We ran HSE on BaYAgO3 (barium yttrium silver oxide) in C2/m, no. 12 and found that its computed band gap is 2.11 eV. We ran r²SCAN+rVV10 on TlCuO (thallium copper oxide) in Cmcm, no. 63 and found that its computed band gap is 0.47 eV. When ZnHBr in P212121 is calculated with G0W0 with spin-orbit coupling, the computed band gap is 6.20 eV. When CsHTe in P4/nmm, no. 129 is calculated with HSE, the computed band gap is 2.38 eV. We ran GGA-PBE on UIr2B2C in I4/mmm, no. 139 and found that its computed band gap is 0.00 eV. When Pb5Hg2Pd4Se5 (lead mercury palladium selenide) in P4/mmm, no. 123 is calculated with r²SCAN, the computed band gap is 0.00 eV. We ran r²SCAN+rVV10 on CaY2Se4 in Cmmm and found that its computed band gap is 0.48 eV. When HBO2 in P21, no. 4 is calculated with r²SCAN, the computed band gap is 7.86 eV. We ran r²SCAN on Li2TiS3 in C2/c and found that its computed band gap is 0.60 eV. We ran r²SCAN on RhCuH2 (rhodium copper hydride) in P3m1, no. 156 and found that its computed band gap is 0.00 eV. When Mo3Se2S4 in P-62m, no. 189 is calculated with HSE, the computed band gap is 1.79 eV. We ran G0W0 with spin-orbit coupling on RbIO3 in R3m, no. 160 and found that its computed band gap is 4.89 eV. Experimentally, RbIO3 (R3m) has a band gap of 4.0 eV (powder). When HfAuAl intermetallic in P63/mmc, no. 194 is calculated with r²SCAN+rVV10, the computed band gap is 0.00 eV. When BaNdO(BO3) in R32, no. 155 is calculated with HSE (remark: 4f levels left out), the computed band gap is 4.81 eV. We ran HSE on Ca5MgTi6O18 in P3 and found that its computed band gap is 4.57 eV. We ran HSE on SbAsO3 in Cc, no. 9 and found that its computed band gap is 4.71 eV. When LiSbS2 in P21/m is calculated with HSE, the computed band gap is 1.02 eV. When KZn4P3 in R-3m is calculated with HSE, the computed band gap is 1.16 eV. When MgPd2Al in Fm-3m is calculated with r²SCAN, the computed band gap is 0.00 eV. We ran r²SCAN+rVV10 on Zr2B2S in P63/mmc, no. 194 and found that its computed band gap is 0.00 eV. When AgTiF5 in Immm is calculated with HSE, the computed band gap is 3.37 eV. When KSn2I4Br in I4/mcm, no. 140 is calculated with HSE, the computed band gap is 2.41 eV. We ran HSE on half-Heusler VRuSb in F-43m, no. 216 and found that its computed band gap is 1.16 eV. We ran r²SCAN+rVV10 on Ca2HgF6 (calcium mercury fluoride) in P-3m1, no. 164 and found that its computed band gap is 3.22 eV.